Calculated properties

Compound  Symmetry  Case  experimental value  Functional  Remark  Result
B2 CoFe  Pm-3m  -  saturation moment per atom = 2.5 μB (ordered CsCl type, 298 K, atomically ordered, approximate value)  DFT-PBE  -  magnetic moment 2.26 μB/atom
In3P2Sb  I-4m2  -  -  DFT-PBEsol  -  formation energy -0.12 eV/atom
PdSe  P63/mmc  -  -  PET-MAD-S 1.6 (machine-learned potential)  without LO-TO splitting  highest zone-center phonon 167 cm-1
ordered CuTe0.5Se0.5  P-6m2, No. 187  -3% biaxial strain in the (0001) plane  -  MACE-MPA-0 (machine-learned potential)  doubtful: it relaxed to a cell whose proportions differ from the given one's by over 8%  lowest optical phonon at the zone centre (negative if imaginary) 76.35 cm⁻¹
Li2ScTaRh4  R-3m  -  -  rSCAN  -  density of states within about 0.2 eV of the Fermi level 0.437 states/eV per atom
TiCoSi  P-62m, No. 189  -3% uniaxial strain along [1-100]  -  DFT-r2SCAN  -  calculated band gap 0.00 eV
2H-TaS2  -  -  formation enthalpy = -354 kJ/mol (powder, Kubaschewski's thermochemical tables)  optB88-vdW  -  formation energy -1.31 eV/atom
CuGaO2  P4mm  -  -  PBE+D3(BJ)  -  formation energy -0.74 eV/atom
wurtzite AlAs  P63mc  on the lattice of GaAs  -  DFT-PBEsol  -  lowest optical phonon at the zone centre (negative if imaginary) 65.86 cm⁻¹
SrCeO3  P3m1, No. 156  +0.8% biaxial strain in the (0001) plane  -  DFT-PBE  -  energy relative to the unstrained cell 1.212 meV/atom; mean in-plane stress, positive in tension 1.725 GPa
CuGaOSe  P3m1, No. 156  -  -  DFT-PBEsol  without LO-TO splitting  highest zone-center phonon 343 cm-1
Bi2S3  Pnma, No. 62  +2% uniaxial strain along [010], other dimensions held  -  PET-MAD-S 1.6+D3(BJ) (machine-learned potential)  -  energy relative to the unstrained cell 2.508 meV/atom; uniaxial stress, positive in tension 1.569 GPa
CoAl2  P-3m1, No. 164  -  -  DFT-PBEsol  without LO-TO splitting  highest zone-center phonon 351 cm-1
Ta2Nb2TiMoN6  P-6, No. 174  -  -  DFT-PBE  -  density of states within about 0.4 eV of the Fermi level 0.159 states/eV per atom
TaVO4  P2_1/c, No. 14  -  -  PET-OMat-S (machine-learned potential)  without LO-TO splitting  highest zone-center phonon 840 cm-1
Ta4HfNbC2N4  P3m1, No. 156  -  -  MACE-MPA-0 (machine-learned potential)  without LO-TO splitting  highest zone-center phonon 485 cm-1
CrWVO6  P-42_1m, No. 113  +2.4% biaxial strain in the (001) plane  -  DFT-r2SCAN  -  density of states within about 0.4 eV of the Fermi level 0.165 states/eV per atom; spin polarisation near the Fermi level 75.67 %; largest spin moment on one atom 2.842 μB
Cs3KMn2F12  P-4m2, No. 115  -  -  PBE+U  -  volume 20.2 Å³/atom
TiVI6  P-31m, No. 162  -0.5% uniaxial strain along [0001]  -  PBE+D3(BJ)  -  mean transverse strain 0.075 %
MoWN2  P-6m2  -  -  optB88-vdW  -  calculated band gap 0.00 eV
BaSrZr2O6  Amm2, No. 38  +4.5% shear strain between [010] and [001]  -  optB86b-vdW  doubtful  hole mass (harmonic mean over directions) 1.701 m_e
Y6InGaN8  C2/m, No. 12  +1.6% uniaxial strain along [010], other dimensions held  -  DFT (LDA)  -  electron effective mass 0.32 m_e
In3P2As  Cc  -  -  DFT-r2SCAN  -  calculated smallest direct gap 0.767 eV
ordered Sn0.5Ge2.5N4  Pm, No. 6  -  -  PET-MAD-S 1.6 (machine-learned potential)  -  lowest optical phonon at the zone centre (negative if imaginary) 83.95 cm⁻¹